- α-Ti2O3: AM05 isotropic modulus of rigidity 90.3 GPa, Young's modulus of a randomly oriented polycrystal 239 GPa, isotropic Poisson's ratio 0.325, elastic modulus C11 349 GPa, elastic modulus C12 174 GPa, elastic modulus C13 168 GPa [experiment: shear modulus 94.5 GPa, Poisson's ratio 0.302 (α-Al2O3 type, 296 K, Hill average of single-crystal constants, ultrasonic pulse)]
- monazite-type CePO4: PBE+D3 isotropic modulus of rigidity 51.9 GPa, Young's modulus of a randomly oriented polycrystal 135 GPa, isotropic Poisson's ratio 0.299, elastic modulus C11 240 GPa, elastic modulus C12 69.9 GPa, elastic modulus C13 68.8 GPa [experiment: shear modulus 58 GPa (polycrystal), Young's modulus 150 GPa (polycrystal)]
- Nb2SnC MAX phase: PBE0 isotropic modulus of rigidity 102 GPa, Young's modulus of a randomly oriented polycrystal 259 GPa, isotropic Poisson's ratio 0.267, elastic modulus C11 298 GPa, elastic modulus C12 110 GPa, elastic modulus C13 138 GPa [experiment: Young's modulus 216 GPa (211 MAX phase)]
- half-Heusler ZrNiSn in F-43m, #216: OFR2 isotropic modulus of rigidity 80.4 GPa, Young's modulus of a randomly oriented polycrystal 200 GPa, isotropic Poisson's ratio 0.242, elastic modulus C11 253 GPa, elastic modulus C12 66.8 GPa, elastic modulus C13 66.8 GPa [experiment: shear modulus 75.1 GPa (half-Heusler, isotropic polycrystal, printed as c44, RUS), Young's modulus 187.7 GPa (half-Heusler, polycrystal, RUS), Poisson's ratio 0.249 (half-Heusler, polycrystal, RUS)]
- post-perovskite CaPtO3: MS2 isotropic modulus of rigidity 77.9 GPa, Young's modulus of a randomly oriented polycrystal 202 GPa, isotropic Poisson's ratio 0.296, elastic modulus C11 362 GPa, elastic modulus C12 98.2 GPa, elastic modulus C13 66.6 GPa
- PbFCl-type SrClF: r2SCAN+D4 isotropic modulus of rigidity 28.4 GPa, Young's modulus of a randomly oriented polycrystal 72.8 GPa, isotropic Poisson's ratio 0.282, elastic modulus C11 96.4 GPa, elastic modulus C12 29.5 GPa, elastic modulus C13 42.8 GPa [experiment: C11 93.8 GPa (ultrasonic and Brillouin scattering), C12 29.6 GPa (ultrasonic and Brillouin scattering)]
- zinc-blende HgSe in F-43m: BLYP isotropic modulus of rigidity 13.1 GPa, Young's modulus of a randomly oriented polycrystal 34.8 GPa, isotropic Poisson's ratio 0.329, elastic modulus C11 43.5 GPa, elastic modulus C12 29.2 GPa, elastic modulus C13 29.2 GPa [experiment: shear modulus 14.8 GPa (isotropic average of measured elastic constants), Poisson's ratio 0.361 (isotropic average of measured elastic constants), C11 69 GPa (0 K, 10 MHz ultrasonic pulse-echo), C12 44 GPa (cubic)]
- B2 MgAg in Pm-3m: PBE+D3 isotropic modulus of rigidity 33.8 GPa, Young's modulus of a randomly oriented polycrystal 88.1 GPa, isotropic Poisson's ratio 0.304, elastic modulus C11 94.1 GPa, elastic modulus C12 65.2 GPa, elastic modulus C13 65.2 GPa [experiment: C11 84 GPa (B2, single crystal, 298 K), C12 56 GPa (B2, single crystal, 298 K)]
- post-perovskite CaIrO3: r2SCAN isotropic modulus of rigidity 81.3 GPa, Young's modulus of a randomly oriented polycrystal 212 GPa, isotropic Poisson's ratio 0.304, elastic modulus C11 419 GPa, elastic modulus C13 77.6 GPa, elastic modulus C33 357 GPa
- Ba2YCu3O7 in Pmmm, #47: r2SCANh isotropic modulus of rigidity 67.0 GPa, Young's modulus of a randomly oriented polycrystal 171 GPa, isotropic Poisson's ratio 0.274, elastic modulus C11 243 GPa, elastic modulus C12 126 GPa, elastic modulus C13 64.0 GPa [experiment: shear modulus 38.9 GPa (207 K, bulk YBCO with microcracks), Young's modulus 182 GPa (orthorhombic, 300 K, self-flux grown, AFM force spectroscopy), Poisson's ratio 0.163 (4.2% porosity)]
- dimorphite (As4S3) in Pnma, #62: r2SCANh isotropic modulus of rigidity 3.10 GPa, Young's modulus of a randomly oriented polycrystal 7.89 GPa, isotropic Poisson's ratio 0.274, elastic modulus C11 10.7 GPa, elastic modulus C12 4.0 GPa, elastic modulus C13 4.6 GPa
- Be4Si2O7(OH)2 in Cmc21, #36: revTPSS isotropic modulus of rigidity 72.9 GPa, Young's modulus of a randomly oriented polycrystal 159 GPa, isotropic Poisson's ratio 0.0921, elastic modulus C11 209 GPa, elastic modulus C12 2.7 GPa, elastic modulus C13 19.1 GPa
- Cr3Si in Pm-3n: BLYP isotropic modulus of rigidity 129 GPa, Young's modulus of a randomly oriented polycrystal 325 GPa, isotropic Poisson's ratio 0.256, elastic modulus C11 418 GPa, elastic modulus C12 123 GPa, elastic modulus C13 123 GPa [experiment: shear modulus 137 GPa, Young's modulus 351 GPa, Poisson's ratio 0.286, C11 415.5 GPa (single crystal, ultrasonic wave speeds), C12 98.7 GPa]
- chalcopyrite CdSnAs2: LAK isotropic modulus of rigidity 26.2 GPa, Young's modulus of a randomly oriented polycrystal 66.7 GPa, isotropic Poisson's ratio 0.274, elastic modulus C11 73.7 GPa, elastic modulus C12 37.0 GPa, elastic modulus C13 37.8 GPa [experiment: Young's modulus 75 GPa]
- Nb2CAs MAX phase in P63/mmc: HSEsol isotropic modulus of rigidity 150 GPa, Young's modulus of a randomly oriented polycrystal 373 GPa, isotropic Poisson's ratio 0.242, elastic modulus C11 396 GPa, elastic modulus C12 126 GPa, elastic modulus C13 179 GPa
- TbB4 in P4/mbm: r2SCAN isotropic modulus of rigidity 153 GPa, Young's modulus of a randomly oriented polycrystal 360 GPa, isotropic Poisson's ratio 0.178, elastic modulus C11 464 GPa, elastic modulus C12 76.1 GPa, elastic modulus C33 457 GPa